Simulation summary

Q: What does MS2 give for tetragonal barium manganese arsenide in I4/mmm, #139?
A: The μ_spin(Mn) is 3.72 μB.
As measured, it has an ordered moment of 3.88 μB (for Mn, at 10 K, by neutron diffraction, on a powder).

Q: What does rev-vdW-DF2 give for tetragonal Mn1 O4 Pb2 in P-421c, #114?
A: The μ_spin(Mn) is 2.33 μB.